[r²SCAN] C4 Mn1 N6 (space group Pnnm, orthorhombic): cell volume per atom = 15.5 Å³ per atom [experimental value: volume 15.27 Å³/atom (123 K, diffraction)]
[r²SCAN] Cu3 Ga1 O6 (space group Ia-3, cubic): cell volume per atom = 9.8 Å³ per atom
[r2SCAN+rVV10] Cr2 S1 Se2 (space group P-1, triclinic): cell volume per atom = 18.8 Å³ per atom
[r2SCAN+U] YNi2F7 (space group P212121): cell volume per atom = 11.4 Å³ per atom
[r2SCAN+rVV10] GeSe3 (space group Pna21): cell volume per atom = 27.5 Å³ per atom
[r2SCAN+rVV10] tetragonal MnCuAs: cell volume per atom = 14.8 Å³ per atom
[r²SCAN] Mn4SiSe2 (space group I4/mmm): cell volume per atom = 21.2 Å³ per atom
[r²SCAN] La1 Rh1 (space group Cmcm, orthorhombic): cell volume per atom = 23.6 Å³ per atom
[r2SCAN+U] Li1 Mo1 O2 (space group R-3m, rhombohedral): cell volume per atom = 10.2 Å³ per atom
[r²SCAN] cubic ZrO2 (space group Fm-3m): cell volume per atom = 11.0 Å³ per atom [experimental value: volume 10.99 Å³/atom (diffraction)]
[r²SCAN] breathing pyrochlore CuInCr4S8: cell volume per atom = 18.2 Å³ per atom
[r²SCAN] Al1 As7 Ga6 (space group I-4m2, tetragonal): cell volume per atom = 22.8 Å³ per atom
[r2SCAN+rVV10] As3 Sc4 (space group R-3m, rhombohedral): cell volume per atom = 21.9 Å³ per atom
[r²SCAN] Hf5Nb3 (space group Pmmn): cell volume per atom = 20.8 Å³ per atom
[r²SCAN] Gd1 Ir1 O3 (space group P21/c, monoclinic): cell volume per atom = 13.3 Å³ per atom
[r2SCAN+rVV10] Co3 S5 Ti1 (space group C2/m, monoclinic): cell volume per atom = 15.3 Å³ per atom
[r²SCAN] Sc2MoO5 (space group P1): cell volume per atom = 11.6 Å³ per atom
[r2SCAN+U] O5 Ru2 V1 (space group Pm, monoclinic): cell volume per atom = 11.2 Å³ per atom
[r2SCAN+rVV10] Ir2VO7 (space group C2/c): cell volume per atom = 10.2 Å³ per atom
[r2SCAN+U+rVV10] Bi1 Co2 Ga1 O5 (space group P21/c, monoclinic): cell volume per atom = 11.1 Å³ per atom
[r2SCAN+rVV10] Bi1 In3 Te6 (space group P1, triclinic): cell volume per atom = 35.6 Å³ per atom
[r2SCAN+U] Cu1 Fe1 Nb1 O6 (space group P222, orthorhombic): cell volume per atom = 11.0 Å³ per atom
[r²SCAN] CaCoCrVSe6 (space group C2): cell volume per atom = 22.9 Å³ per atom
[r2SCAN+U] La1 N1 Ni2 O5 (space group I-42m, tetragonal): cell volume per atom = 14.0 Å³ per atom